| compound | space group | case | theory | remark | result | experiment |
|---|---|---|---|---|---|---|
| B19 TiPt | Pmma | (001) surface, 9.6 Å film | PBEsol | - | density of states within about 0.2 eV of the Fermi level 1.110 states/eV per atom | - |
| CoNiSi₄ | No. 166 | indium substituting for silicon (InSi) (10-fold site), 1 out of 16 | LDA | - | substitution energy 1.88 eV | - |
| YScTa₂O₈ | No. 3 | zirconium substituting for scandium (ZrSc), 1 out of 4 | r2SCAN | - | net spin moment of the cell 1 μB; largest spin moment on one atom 0.061 μB | - |
| InGaAsBi | No. 160 | - | PBE | - | volume 31.3 Å³/atom | - |
| NbMoS₂Se₂ | No. 6 | nanosheet, thickness 1 layer | LDA | - | work function 5.90 eV | - |
| CoAg₂Cu (110) | No. 99 | t_film = 7.7 Å | PBEsol | - | surface energy 1.38 J/m2 | - |
| Sn₄S₅Se₃ | No. 156 | tantalum substituting for tin (TaSn) (site 2 of 4), 25% Ta-doped | PBE | - | computed gap between filled and empty levels 0.000 eV | - |
| wurtzite aluminum arsenide (112̄0) | No. 186 | t_film = 8.0 Å | HSE06@PBE | - | computed smallest direct gap 2.349 eV | bulk AlAs (zincblende, F-43m): smallest direct gap = 3.14 eV (300 K, transmission) |
| Zr4CN3 | C2/m | - | r2SCAN | - | density of states within about 0.4 eV of the Fermi level 0.279 states/eV per atom | - |
| EuGaAl₂As (112̄0) | No. 156 | t_film = 6.3 Å | PBEsol | - | surface energy 0.87 J/m2 | - |
| Ti₆AlSiC₄ | No. 187 | oxygen substituting for carbon (OC) (site 1 of 2), 1 out of 16 | PBEsol | - | substitution energy -3.79 eV | - |
| SnPtS₂Se₂ | No. 6 | nanosheet, thickness 1 layer | PBE+D3(BJ) | doubtful | electron affinity 4.54 eV | - |
| iron phosphorus trisulfide | No. 12 | nanosheet, thickness of 2 layers | LDA | - | largest spin moment on one atom 2.993 μB | - |
| In₂GaPAs₂ | No. 156 | - | PBEsol | doubtful | shear modulus (Hill average) 30.05 GPa; Young's modulus (Hill average) 77.70 GPa; elastic constant C11 105.2 GPa; elastic constant C12 45.95 GPa; elastic constant C13 34.60 GPa; elastic constant C33 122.4 GPa | - |
| cadmium tin arsenide (112̄0) | No. 166 | t_film = 6.0 Å | LDA | - | surface energy 0.87 J/m2 | - |
| alpha-tin monoxide | No. 129 | - | r2SCAN+rVV10 | - | volume 17.2 Å³/atom | volume = 17.48 Å³/atom (diffraction) |
| MgZnO₂ | No. 26 | - | PBE | - | computed band gap 2.03 eV | MgZnO2 (alloy, P63mc): band gap = 4.5 eV (film) |
| MgInAlO4 | R3m | (11-20) surface, 8.2 Å film | MACE-MPA-0 (machine-learned potential) | - | surface energy 1.09 J/m2 | - |
| TiOBr | - | Pt substituting for Ti in a sheet, 12.5% Pt | PBEsol | doubtful: the average over energy may be far from the value at the Fermi level itself, and can even change the other way | density of states within about 0.4 eV of the Fermi level 0.456 states/eV per atom | - |
| Ti₂Mo₂CN (100) | No. 44 | t_film = 8.4 Å | PBEsol | - | work function 3.84 eV | - |
| CrTiHfN3 | Imm2 | neutral Cr vacancy, 30-atom cell, from the pure elements | PBE | - | formation energy -0.04 eV | - |
| LiMg₅ | No. 189 | - | r2SCAN | doubtful: it includes the strain energy of another functional's geometry | energy of mixing from Mg and Li in the P63/mmc structure -24.43 meV/atom | - |
| NiAuSn₈ (010) | No. 21 | t_film = 11.6 Å | LDA | doubtful: it includes the strain energy of another functional's geometry | surface energy 0.52 J/m2 | - |
| Bi₂Sb₂SeTe₂S₃ | - | silicon substituting for antimony (SiSb) (3-fold site) in a sheet, 25% Si-doped | PBE+D3 | - | computed gap between filled and empty levels 0.084 eV | - |